AlAsSiS in P3m1; r2SCAN+D3(BJ); hole effective mass m$_h$* harmonically averaged over directions 0.498 mₑ
ScCoAl$_5$ in P4/mmm, neutral antisite aluminum on the scandium sublattice (Al$_\text{Sc}$), 28-atom host supercell, chemical potentials taken from the elemental phases; GGA-PBEsol; E$_f$ 2.9 eV
PtPb$_2$ in I4/mcm, (100) face, 10.5 Å thick layer; HSE (remark: doubtful); vacuum work function 3.8 eV
Cu$_2$Bi$_5$O$_{12}$ in C2/m; r²SCAN (remark: doubtful); electronic density of states near the Fermi level (within about 0.4 eV) 0.265 states/eV per atom
Ca2PtSi in R3m, Au substituting for Pt, 1 in 7; HSE; electronic density of states near the Fermi level (within about 0.4 eV) 0.501 states/eV per atom
In$_2$PbBr$_6$ in R3, mercury atom occupying an indium lattice site (Hg$_\text{In}$) (site 1 of 2), site fraction 1/8; r²SCAN; a-axis lattice constant 7.494 Å; c lattice constant 18.99 Å; average bond length at the dopant site (6 nearest neighbors) 2.833 Å; change in average atomic volume 0.226 %
Zr$_2$Se$_3$ in R$\bar{3}$; r²SCAN; ΔH$_f$ -1.6 eV per atom
Nb$_7$Ru in I4/mmm; GGA-PBEsol; cell volume per atom 17 Å^3/atom
BaMgBi2 in P4/nmm, (100) surface, 9.3 Å film; GGA-PBEsol; surface energy σ 0.6 J m-2
KTlSe2 in I4/mcm, (101) surface, 13.2 Å film; r²SCAN; surface energy σ 0.4 J m-2
Sr2Sc2Ag2Te3Se3 in Amm2; mTASK; strong-absorption edge at α = 10 × 10⁴ cm⁻¹ 2.635 eV; 589 nm reflectivity 23.41 %; n at 589 nm 2.874; extinction coefficient at 589 nm 0.042; n at 193 nm 2.058; extinction coefficient at 193 nm 1.470
Mg$_2$Pd$_2$Ga$_3$, slab model of the (001) surface, ca. 12 Å thick, in the ordered crystal's own setting, outermost Ga sites occupied by Zn; GGA-PBEsol; theoretical energy band gap 0.0 eV
Co$_3$NiAg$_2$Al$_{15}$ in Cm; SOGGA11 (remark: doubtful: it includes the strain energy of another functional's geometry); enthalpy of mixing ΔH$_{mix}$ from the R3m end members CoNiAl$_5$ and CoAgAl$_5$ 9.042 meV atom⁻¹
GaAl$_3$InBP$_6$ in Cm; PET-MAD-S 1.6+D3(BJ) (machine-learned potential); bulk modulus K 88 GPa
Au$_6$Cu in P4/mmm; r2SCAN+SOC; electronic density of states near the Fermi level (within about 0.4 eV) 0.265 states/eV per atom
TaV3Te8 in P-6m2, neutral V interstitial, 36-atom cell; rVV10 (remark: doubtful); DOS spin polarization near E$_F$ 3.34 %; total spin moment per cell 5.435 μ_B
Hf$_4$C$_3$N, slab model of the (110) surface, approximately 11 Å thick, {100} in cubic notation, with germanium replacing the outermost carbon; GGA-PBEsol; vacuum work function 4.4 eV
Ga3Al2PAs4 in P1, neutral Al-on-As antisite (site 4 of 4), 30-atom cell, from the pure elements; PET-OMat-S+D3(BJ) (machine-learned potential); E$_f$ 2.5 eV
C40 VSi$_2$; r²SCAN; cell volume per atom 12 Å^3/atom [observed: volume 12.82 Å³/atom (diffraction)]
In$_2$Sn$_7$ in P$\bar{3}$1m, (10$\bar{1}$0) face, 14.8 Å thick layer; LDA; electronic density of states near the Fermi level (within about 0.2 eV) 0.455 states/eV per atom
Zr$_8$Cu in I4/mmm, (100) face, 18.9 Å thick layer; HSE; theoretical energy band gap 0.0 eV
Y5ZrSb6 in C2/m, neutral Y interstitial, 36-atom cell; WC; electronic density of states near the Fermi level (within about 0.4 eV) 0.434 states/eV per atom
LiNbO3-type ZnTiO$_3$, molybdenum atom occupying a titanium lattice site (Mo$_\text{Ti}$), site fraction 1/8; r2SCAN-L; total spin moment per cell 2 μ_B; largest local magnetic moment (spin contribution) 1.542 μ_B
TaCo$_2$Ni, slab model of the (100) surface, ≈9 Å thick, Co → Ru substitution at the outermost Co sites; GGA-PBEsol; mean distance to the closest neighbouring atom 2.504 Å; geometric thickness (center to center of the outermost atoms) 7.385 Å; first-neighbor distance from a substitutional site to the film's host atoms 2.524 Å
RbTl2F7 in Cmmm, (100) surface, 3.4 Å film; HSE; theoretical minimum vertical band gap 3.981 eV
Sr$_2$Rh$_4$BiSb$_3$ in C222, cadmium atom occupying an antimony lattice site (Cd$_\text{Sb}$) (5-fold site), site fraction 1/9; r²SCAN; ΔE$_{sub}$ 1.4 eV
Ta$_2$Co$_3$Ru in R$\bar{3}$m; PET-OMat-S (machine-learned potential); Voigt–Reuss–Hill shear modulus 107.7 GPa; Hill Young's modulus E$_H$ 280.8 GPa; largest normal-mode wavenumber at the simulation cell's Brillouin-zone center 348.2 cm^-1; Poisson's ratio from the Hill-averaged bulk and shear moduli 0.304; isotropic aggregate V$_P$ 5.375 km s⁻¹; transverse sound velocity v$_t$ of the polycrystalline aggregate 2.853 km s⁻¹
KBiSe$_2$ in R3m, neutral selenium monovacancy (V$_\text{Se}$) (site 2 of 2), 28-atom host supercell, chemical potentials taken from the elemental phases; GGA-PBEsol; E$_f$ 2.1 eV
Nb$_5$W$_4$Al in P4/mmm; r²SCAN; a-axis lattice constant 3.272 Å; c lattice constant 15.72 Å; theoretical density 12.11 g cm⁻³; mean distance to the closest neighbouring atom 2.780 Å; shortest interatomic distance 2.748 Å
TiW in Cmme; r²SCAN; electronic density of states near the Fermi level (within about 0.2 eV) 1.262 states/eV per atom; avg. Fermi velocity v$_F$ 3.094 10⁵ m/s
β-Ge$_3$N$_4$ in P6$_3$/m, silver atom occupying a germanium lattice site (Ag$_\text{Ge}$), x_Ag = 5.56%; HSE; theoretical largest E$_g$ near the Fermi energy 1.532 eV; theoretical electronic gap between occupied and empty levels 0.838 eV; total spin moment per cell 3 μ_B; largest local magnetic moment (spin contribution) 0.657 μ_B
In$_5$GaAl$_2$N$_4$P$_4$ in Pm; r²SCAN; ΔH$_f$ -0.3 eV per atom